Simulation summary

When PtCo₃Ni in R3m is calculated with PET-OMat-S (machine-learned potential), the atomic volume is 12.1 A^3/atom.
When EuPd5 in F-43m is calculated with HSE06, the electronic density of states near the Fermi level (within about 0.2 eV) is 0.728 states/eV per atom, the near-EF spin polarization is 30.43 % and the maximum atom-resolved spin moment is 6.501 μ_B.
When IrRh₇ in Fm-3m is calculated with r2SCAN, the E_f is -0.01 eV atom⁻¹.
When Ga7P2As4Sb in R3m is calculated with PET-OMAD-S (machine-learned potential) (remark: without LO-TO splitting), the highest phonon wavenumber at q = 0 (without LO–TO splitting) is 353 cm⁻¹.
We ran HSE06 on NaNCO in Cm (at the lattice parameters of AgNCO) and found that its conduction-band effective mass is 0.65 m_e.
When Mn2CoInN in P4/mmm (+2% biaxial strain in the (001) plane) is calculated with PET-OMat-S (machine-learned potential), the atomic volume is 12.1 A^3/atom.
We ran HSE06 on Co₂Cu₂In₂BiSb in P1 (ordered, space group P1, 67% unlike pairs) (remark: doubtful: it includes the strain energy of another functional's geometry) and found that its energy relative to the Pm ordering is -3.849 meV per atom.
When Ag3AlB8 in P6/mmm is calculated with SG4, the atomic volume is 9.7 A^3/atom.
When CaPdBN in P4/nmm is calculated with LDA (remark: doubtful: it includes the strain energy of another functional's geometry), the E_f is -1.09 eV atom⁻¹.
When In₄GeSb₂Te in I-42m is calculated with LDA, the E_f is -0.10 eV atom⁻¹.
When BeCu₂TiTe₄ in I-4 is calculated with PBEsol, the conduction-band effective mass is 0.75 m_e.
We ran PBEsol on ordered Cd₀.₁₂₅Mg₀.₈₇₅S₀.₇₅Se₀.₂₅ in P3m1 and found that its softest optical mode frequency at q = 0 (negative if unstable) is 24.39 cm⁻¹.
When Sr₂CrTaO₆ in Fm-3m (in the ferromagnetic phase) is calculated with r²SCAN0, the total magnetic moment per atom is 0.30 Bohr magnetons per atom.
We ran PBEsol on MgZn₅S₄Se₂ in P3m1 (at p = 4 GPa) and found that its conduction-band effective mass is 0.17 m_e.
When low-cristobalite AlPO₄ in C222₁ is calculated with WC, the calculated lowest direct bandgap is 5.794 eV.
When YGa₃ in Pm-3m is calculated with MACE-MPA-0 (machine-learned potential), the E_f is -0.55 eV atom⁻¹.
We ran PBEsol on BaCuZn2 in Cmcm (+3% biaxial strain in the (100) plane) (remark: doubtful: the average over energy may be far from the value at the Fermi level itself, and can even change the other way) and found that its electronic density of states near the Fermi level (within about 0.2 eV) is 0.451 states/eV per atom.
When Sr₂CuF₆ in Cmce (uniaxially strained by +1% along [100]) is calculated with r2SCAN, the cell parameter a is 16.59 angstrom, the b is 5.701 angstrom, the unit cell dimension c is 5.699 angstrom, the ρ is 4.345 g/cm³, the average nearest-neighbor distance is 2.153 angstrom and the shortest Cu–neighbor distance in the first coordination shell is 1.896 angstrom. When Sr2CuF6 (Cmce) is measured, a = 16.446, b = 5.708, c = 5.708 Å (diffraction, on the paper's own axes). When unstrained Sr2CuF6 (P-4b2) is measured, the density is 4.36 g/cm³ (X-ray density, X-ray powder diffraction).
When S in P-1 (at p = 1 GPa) is calculated with rev-vdW-DF2, the atomic volume is 24.1 A^3/atom. Experimentally, S (Fddd) at ambient pressure has a volume of 25.76 Å³/atom (298 K, diffraction).
When ordered Mg₀.₂₅Zn₀.₂₅Hg₀.₅Te in I-42m (under biaxial strain of +3% in the (001) plane) is calculated with HSE06, the calculated lowest direct bandgap is 1.040 eV, the strain energy per atom is 8.126 meV per atom and the mean biaxial stress (tension positive) is 1.297 GPa.
We ran PBEsol on MgNi₂Ga in Fm-3m and found that its electronic density of states near the Fermi level (within about 0.4 eV) is 0.571 states/eV per atom.
When Ir₄Au₅ in I4/mmm is calculated with MGGAC, the calculated bandgap is 0.00 eV.
We ran HSE06 on Ti6NiAs2 in P-62m and found that its E_f is -0.76 eV atom⁻¹.
We ran PET-OMat-S (machine-learned potential) on UFe₅Si₃ in P4/mmm and found that its VRH shear modulus G is 115.4 GPa, its modulus of elasticity (Hill average) is 285.6 GPa, its elastic stiffness coefficient c11 is 324.9 GPa, its elastic stiffness coefficient c12 is 92.04 GPa, its elastic stiffness coefficient c13 is 116.8 GPa and its elastic stiffness coefficient c33 is 329.1 GPa.